* Ca4ZnTe5 (space group R-3m): PET-MAD-S 1.6 (machine-learned potential) ΔEf -1.56 eV atom⁻¹
* TiSiO4 (space group Cmmm): DFT-HSE06 theoretical energy gap 2.70 eV
* NiAs-type BaO, at 8 GPa: DFT-PBEsol (remark: doubtful: two programs disagree under PBEsol) hole effective mass (harmonic mean over directions) 1.030 mₑ
* YbCo2Ga2 (space group I4/mmm), -2% biaxial strain in the (001) plane: DFT-r2SCAN ρ_calc 9.150 g/cm^3, average nearest-neighbor distance ⟨dNN⟩ 2.467 angstrom, smallest first-neighbour distance of cobalt 2.315 angstrom, maximum first-shell Co–neighbour separation r_max 2.315 angstrom
* Cs2NaZnF6 (space group Fm-3m), -0.5% biaxial strain in the (111) plane: DFT-HSE06 average volume per atom 16.9 Å³ per atom
* LaPtNi3Pd (space group Imma): HISS theoretical energy gap 0.00 eV
* CaLu2O4 (space group Fd-3m): MACE-MPA-0+D3(BJ) (machine-learned potential) compression modulus 121 GPa
* ZnS (space group P3m1), at 4 GPa: DFT-HSE06 average volume per atom 19.0 Å³ per atom [observed: ZnS (P63mc) at ambient pressure: volume 19.81 Å³/atom (diffraction)]
* C4H5BrClN3 (space group P-1), at 0.5 GPa: r2SCAN+D3(BJ) (remark: doubtful) hole effective mass (harmonic mean over directions) 1.513 mₑ
* Ba3CaHf2O8 (space group P-3m1): TPSS (remark: doubtful: it includes the strain energy of another functional's geometry) ΔEf -3.09 eV atom⁻¹
* BaCaZn2 (space group R3m): DFT-r2SCAN ρ_calc 3.803 g/cm^3, average nearest-neighbor distance ⟨dNN⟩ 2.938 angstrom, average nearest-neighbor distance at the 6-coordinate Ca site 3.122 angstrom
* Hf3ZrRu4 (space group C2/m): DFT-r2SCAN lattice parameter along the a axis 9.157 angstrom, lattice parameter b 6.471 angstrom, unit-cell parameter c 10.24 angstrom, ρ_calc 12.62 g/cm^3, average nearest-neighbor distance ⟨dNN⟩ 2.795 angstrom, β (conventional cell) 116.6 degrees